Simulation summary

Task: estimate the r2SCAN result for Er6MnBi2 (space group P-62m).
Answer: modulus of elasticity in shear 35 GPa and elastic modulus 87 GPa

Q: What does r²SCAN+U give for a neutral missing oxygen atom in Li2Mn5Si5O16 (space group P1, #1)?
A: The change in net magnetic moment per vacancy is 0.00 μ_B.

Task: estimate the r²SCAN+rVV10 result for a neutral missing gallium atom in Ga2SeS (space group P-3m1, #164).
Answer: change in net magnetic moment per vacancy 0.46 μ_B

Q: What does optB86b-vdW give for ilmenite-type ZnTiO3?
A: The volume per atom is 10 A^3/atom.

Q: What does r2SCAN give for Zr6MnTe2 (space group P-62m, #189)?
A: The largest atomic magnetic moment is 2.75 μ_B, the saturation magnetic polarisation J_s is 0.14 T, the magnitude of the spin polarisation P at the Fermi energy is 10 % and the min(E_non-FM) − E_FM is 30 meV per magnetic atom.

Task: estimate the HSE06 result for CuGaSiSe4 (space group I-4, #82).
Answer: computed band gap 2.7 eV

Experiment gives LaTaO4 (P21/c) an electronic permittivity of 4.63 (monoclinic P21/c, ceramic, 300 K, infrared reflectivity fit).
Q: What does HSE06 give for monoclinic LaTaO4?
A: The ion-clamped dielectric constant is 4.38, the lowest zone-centre optical mode frequency is 41 cm-1 and the top of the phonon spectrum at Γ with the LO–TO correction applied is 880 cm-1.

Q: What does r²SCAN+rVV10 give for ZrV2Ga4 (space group I4/mmm, #139)?
A: The modulus of elasticity in shear is 98 GPa and the elastic modulus is 235 GPa.